First-principles data

Crystal & Space group & System & experimental value & Theory & Remark & Result \\
\hline
Ta$_2$WMoSe$_8$ & Imm2 & - & - & rev-vdW-DF2 & - & ΔE$_f$ -0.70 eV per atom \\
Mg3Zn5O8 & Pm & Pm order with 42% unlike pairs & - & optB88-vdW & - & calculated band gap 1.75 eV \\
InGaP$_2$ & Amm2 & - & - & MS2 & doubtful: it includes the strain energy of another functional's geometry & ΔE$_f$ -0.30 eV per atom \\
Ba2Ti2N3F3 & Cm & - & - & PET-MAD-S 1.6 (machine-learned potential) & - & ΔE$_f$ -2.44 eV per atom \\
NaYV$_2$O$_6$ & Pmn2$_1$ & - & - & r²SCAN & - & maximum site-projected spin moment 0.940 μB \\
HfPtSi & Pnma & - & a = 6.544, b = 3.88, c = 7.5 Å (X-ray diffraction, on the paper's own axes) & PBEsol & - & lattice parameter along the a axis 6.531 Å; unit cell dimension b 3.866 Å; lattice constant c 7.500 Å; crystal density 14.09 g cm⁻³; average nearest-neighbor distance 2.549 Å; smallest first-neighbour distance of platinum 2.463 Å \\
HgGaSSe & - & atomically thin sheet & - & PBEsol & - & average nearest-neighbor distance 2.497 Å; vertical distance between the top and bottom atoms 4.612 Å; lattice parameter along the a axis 3.941 Å; average Hg-site bond length (4 nearest neighbors) 2.489 Å \\
SnSe$_2$ & I$\bar{4}$2d & - & SnSe2 (phase not stated): smallest direct gap = 1.97 eV (single crystal, 77 K, allowed direct transitions, n-type, optical absorption) & r²SCAN & - & calculated minimum direct band gap 1.653 eV \\
Mo$_3$VSe$_4$Te$_4$ & Cm & -0.5% axial strain in the [100] direction & - & r2SCAN+rVV10 & - & cell volume per atom 23.0 Å3/atom \\
GeSi$_7$ & P$\bar{4}$m2 & -3% (001) biaxial strain & - & PBE & doubtful: the gap is so narrow that the bands may be inverted & harmonic mean of the directional hole effective masses 0.198 mₑ \\
Sc$_3$In$_3$GaN$_7$ & R3m & +0.75% (0001) biaxial strain & - & PBEsol & - & lattice strain perpendicular to the (0001) planes -0.377 % \\
SrCaTi2O6 & Cmmm & +1% biaxial strain in the (001) plane & - & HSE03 & - & calculated minimum direct band gap 3.372 eV \\
TaMnB$_2$ & Amm2 & - & - & PET-OMat-S (machine-learned potential) & without LO-TO splitting & highest phonon wavenumber at q = 0 (without LO–TO splitting) 765 cm^-1 \\
Ba$_2$ZrSnO$_6$ & Fm$\bar{3}$m & - & - & LDA & without LO-TO splitting & highest phonon wavenumber at q = 0 (without LO–TO splitting) 786 cm^-1 \\
Fe$_3$RhN & Pm$\bar{3}$m & - & - & LDA & doubtful & DOS within ~0.2 eV of E$_F$ 1.439 states/eV per atom \\
SrSnMoO$_6$ & P312 & - & - & PBEsol & without LO-TO splitting & highest phonon wavenumber at q = 0 (without LO–TO splitting) 732 cm^-1 \\
RhCu & Pmma & - & - & PBE & - & cell volume per atom 13.3 Å3/atom \\
LaVTaO$_6$ & P312 & - & - & PET-OMat-S (machine-learned potential) & without LO-TO splitting & highest phonon wavenumber at q = 0 (without LO–TO splitting) 717 cm^-1 \\
Si5C7 & Cm & -1% biaxial strain in the (010) plane & - & SevenNet-l3i5 (machine-learned potential) & - & E$_{strained}$ − E$_{unstrained}$ 1.544 meV per atom; half-trace of the in-plane stress tensor (compression negative) -2.334 GPa \\
Mg$_4$SeTe$_3$ & P3m1 & - & - & PBEsol & without LO-TO splitting & highest phonon wavenumber at q = 0 (without LO–TO splitting) 301 cm^-1 \\
IrSi & P2$_1$3 & - & - & MACE-MPA-0 (machine-learned potential) & - & K$_0$ 285 GPa \\
Ag5FBr4 & I4/mmm & - & - & PBE+D3(BJ) & doubtful: it includes the strain energy of another functional's geometry & ΔE$_f$ -0.47 eV per atom \\
In$_5$GaN$_6$ & P3m1 & -3% (0001) biaxial strain & - & GFN1-xTB (tight binding) & - & cell volume per atom 15.9 Å3/atom \\
B1 PbSe & - & +1.6% axial strain in the [110] direction & - & PBEsol & - & min. optical phonon freq. at Γ (imag. as negative) 39.44 cm^-1 \\